Formula, Symmetry, Case, Theory, Volume [Å³/atom], experiment
Ca2La4Pd5Pt, I4/mmm, -, hybrid DFT (HSE06), 24.1, -
Be3Zn2SeTe4, "R3m, #160", -2.25% [11-20] uniaxial strain, DFT (r2SCAN), 23.5, -
ZrTi2SnS8, "P2/m, #10", -, r²SCAN+D3(BJ), 21.1, -
KTlHfF6, "P312, #149", -, SCAN, 19.2, -
CuIn, "P63/mmc, #194", -, r²SCAN+D3(BJ), 18.2, -
B2 RuAl, "Pm-3m, #221", -1.5% isotropic strain within the (110) plane, vdW-DF3-opt2, 13.1, unstrained RuAl (Pm-3m): volume = 13.39 Å³/atom (diffraction)
PbSi4C, "Imm2, #44", -2.4% [010] uniaxial strain, optB88-vdW, 19.9, -
RuNO2F6, "Cmmm, #65", at 6 GPa, r²SCAN+D3(BJ), 10.9, -
SnGe2C, "R3m, #160", -, DFT-LDA, 18.4, -
CdSiN2, "I-42d, #122", -, DFT (PBEsol), 11.7, -
MnSi2, "P4/mmm, #123", -, hybrid DFT (HSE06), 12.7, -
B3N2As, I-4m2, +1.5% uniaxial strain along [110], PET-MAD-S 1.6 (machine-learned potential), 8.1, -
In7N2P4As, "R3m, #160", -1.5% [11-20] uniaxial strain, DFT (r2SCAN), 22.9, -
SrCu4P2, R-3m, -, rVV10, 16.3, -
Mo2Cr3Fe, "R-3m, #166", +3% [11-20] uniaxial strain, PET-OMat-S (machine-learned potential), 13.0, -
LaScS2, "P4/mmm, #123", -, DFT (r2SCAN), 22.3, -